revTPSS predicts that rock-salt BaO (No. 225) has a lattice constant a of 5.542 Å. Measurements on it find a = 5.536 Å (rock salt, powder, 300 K). r2SCAN+rVV10 predicts that YAl2 (Fd-3m) has a lattice constant a of 7.839 Å. In experiments on YAl2 (Fd-3m), a = 7.857 Å. optB88-vdW predicts that zinc-blende AlN has a lattice constant a of 4.395 Å. As measured, it has a = 4.38 Å (zincblende, 298 K). r2SCAN+D4 gives B1 AgF a lattice constant a of 4.900 Å. Measurements on it find a = 4.93 Å (NaCl type). r2SCAN meta-GGA gives orthorhombic PbVO<sub>3</sub>Cl (No. 62) a lattice constant a of 10.204 Å, a lattice constant b of 5.280 Å and a lattice constant c of 7.174 Å. Experimentally, PbVO3Cl (Pnma) has a = 10.058, b = 5.289, c = 7.187 Å (single crystal, 298 K, single-crystal X-ray diffraction, on the paper's own axes). optB88-vdW predicts that monoclinic KEuPSe<sub>4</sub> (No. 11) has a lattice constant a of 6.864 Å, a lattice constant b of 6.919 Å, a lattice constant c of 8.941 Å and a cell angle β of 107.77 degrees. Measurements on it find a = 6.847, b = 6.952, c = 9.044 Å (crystal structure refinement, on the paper's own axes). revTPSS gives Sr2Si5N8 (Pmn21) a lattice constant a of 5.716 Å, a lattice constant b of 6.861 Å and a lattice constant c of 9.347 Å. BLYP gives hexagonal sodium oxide Na<sub>2</sub>O<sub>2</sub> (No. 189) a lattice constant a of 6.303 Å and a lattice constant c of 4.547 Å. In experiments on it, a = 6.22, c = 4.47 Å.